AuGa8 in I4/mmm was studied in r2SCAN, where its volume-normalized absorption cross section of a small nanosphere in water (400–700 nm) equals 3.0 μm²/μm³ and its volume-normalized absorption cross section of a small nanosphere in water (700–1350 nm) equals 0.82 μm²/μm³. AgBr5CaIn2 in Cmc21, no. 36 was studied in r2SCAN+rVV10, where its nearest-neighbour bond length d(Ag–Br) equals 2.59 angstrom, its nearest-neighbour bond length d(Ca–Br) equals 2.89 angstrom and its nearest-neighbour bond length d(In–Br) equals 3.17 angstrom. Within r2SCAN, FeNiPt4 in Cmmm, no. 65 is found to have a mean net atomic charge of Fe from Bader analysis of 0.98 e, a mean net atomic charge of Ni from Bader analysis of 0.40 e and a mean net atomic charge of Pt from Bader analysis of -0.34 e. calcium hafnate in R-3, no. 148 was studied in r2SCAN shifted to the HSE06 gap, where its photon energy hν at the 1 per micron onset of direct absorption equals 6.84 eV, its theoretical onset energy in excess of the band gap Eg equals 0.16 eV, its photon energy hν at the 10 per micron onset of direct absorption equals 6.95 eV, its linear absorption coefficient (direct transitions, 589 nm) equals 0.00 per μm and its maximum theoretical PV efficiency for a 0.5-micrometer-thick absorber (direct absorption only) equals 0.0 %. Within r2SCAN+rVV10, Mg2P2Se6 in R-3, no. 148 is found to have a volume of 24 Å³/atom. As measured, Mg2P2Se6 (R-3) has a volume of 23.91 Å³/atom (diffraction). AlLa2Rh2 in C2/c, no. 15 was studied in r2SCAN, where its formation enthalpy equals -0.8 eV per atom. Br6Cd2Ge in P-31m, no. 162 was studied in r2SCAN+rVV10, where its Vzz at the Cd nucleus equals 0.60 ×10²¹ V/m², its EFG asymmetry (Cd) equals 0.00, its Vzz at the Ge nucleus equals 0.76 ×10²¹ V/m², its EFG asymmetry (Ge) equals 0.00, its magnitude of CQ(Ge) equals 3.61 MHz and its highest zero-field quadrupole resonance frequency of the Ge nuclei equals 0.602 MHz. CdS5Sr2Zr in Cmc21, no. 36 was studied in r2SCAN, where its formation enthalpy equals -1.9 eV per atom. Within r2SCAN+rVV10, K3S6TmY2 in C2/m, no. 12 is found to have a VB1–VB2 splitting of 0.00 eV. Ca8LaPd6 in R-3, no. 148 was studied in r2SCAN, where its interband ε2 at 3 eV equals 6.8 and its interband ε2 at 5 eV equals 5.3. Within r2SCAN+rVV10, SrTb2Se4 in Pnma is found to have a shear elastic modulus of 28.6 GPa, a Young's modulus of 73.2 GPa, a Poisson's ratio of 0.28, a ρ_calc of 6.20 g/cm³, a bulk modulus of 53.9 GPa and a Ranganathan–Ostoja-Starzewski anisotropy index of 0.30. In the lab, SrTb2Se4 (Pnma) shows a density of 6.14 g/cm³ (CaFe2O4 type, X-ray density). BaCl4HgMn in P21/m, no. 11 was studied in r2SCAN+U+rVV10, where its volume equals 30 Å³/atom. K2LaNb5O15 in P4/mbm was studied in r2SCAN, where its K 3p PDOS per atom integrated over occupied states equals 6.0, its K 3p-band center vs. VBM (occupied states) equals -11.56 eV, its La 5d PDOS per atom integrated over occupied states equals 1.1, its La 5d-band center vs. VBM (occupied states) equals -2.74 eV, its La 4f PDOS per atom integrated over occupied states equals 0.2 and its La 4f-band center vs. VBM (occupied states) equals -1.55 eV. Within r2SCAN+U, Mn4O15Sr7 in P21/c, no. 14 is found to have a mh* (17° from a) of 17 m₀, a hole effective mass at 17° from the normal to the ab plane of 24 m₀ and a b-axis hole effective mass of 33 m₀. Ba5Ag2 in C2/c was studied in r2SCAN, where its DOS at EF equals 1.01 per eV per atom. Within r2SCAN, AgPd4Sc3 in R-3m, no. 166 is found to have an interband ε2 at 0.5 eV of 99, an interband ε2 at 0.75 eV of 32, an interband ε2 at 1 eV of 16, an interband ε2 at 1.25 eV of 11, an interband ε2 at 1.5 eV of 9.0 and an interband ε2 at 2 eV of 6.9. Be2EuF8K2 in R-3m, no. 166 was studied in HSE06, where its theoretical direct gap Eg^dir equals 3.79 eV. SrAg2TiF8 in P2/m was studied in r2SCAN, where its Vzz at the Ti nucleus equals 4.63 ×10²¹ V/m², its EFG asymmetry (Ti) equals 0.50, its magnitude of CQ(Ti) equals 27.7 MHz and its highest zero-field quadrupole resonance frequency of the Ti nuclei equals 5.77 MHz. Cs2I8Sr3 in C2/m, no. 12 was studied in r2SCAN+rVV10, where its Cs 5p PDOS per atom integrated over occupied states equals 6.0, its Cs 5p-band center vs. VBM (occupied states) equals -6.98 eV, its I 5p PDOS per atom integrated over occupied states equals 5.8 and its I 5p-band center vs. VBM (occupied states) equals -0.82 eV. Within r2SCAN, CsO8Os2Rb3 in P-3m1, no. 164 is found to have a me* of 13.00 m₀. Within r2SCAN, ScSn2 in Cmcm, no. 63 is found to have an elastic tensor component C44 of 42.2 GPa, an elastic tensor component C55 of 63.8 GPa and an elastic tensor component C66 of 37.6 GPa. Within r2SCAN+U, Sm2CoPdO6 in P21/c is found to have a formation enthalpy of -2.4 eV per atom. Within r2SCAN, RbOsF6 in R-3m is found to have an energy distance to the next-lowest conduction band with the same spin orientation of 0.01 eV and an energy offset ΔE to the next same-spin valence band of 0.00 eV. BaSrZnGa in R3m was studied in r2SCAN+rVV10, where its interband ε2 at 0.5 eV equals 44, its interband ε2 at 0.75 eV equals 40, its interband ε2 at 1 eV equals 27, its interband ε2 at 1.25 eV equals 27, its interband ε2 at 1.5 eV equals 19 and its interband ε2 at 2 eV equals 11.